First-principles data

B1WC predicts that Rn in Im-3m has a calculated smallest direct gap of 6.213 eV.

rVV10 predicts that Mo2SSe3 in Pmm2 has a calculated smallest direct gap of 0.965 eV.

hybrid DFT (HSE06) gives SrCuSeF in P4/nmm a calculated smallest direct gap of 2.431 eV. Measurements on SrCuSeF (P4/nmm) find a band gap of 2.8 eV (film, UV-vis-NIR optical transmission).

DFT (r2SCAN) gives Hf3SnO8 in P-4m2 a calculated smallest direct gap of 3.335 eV.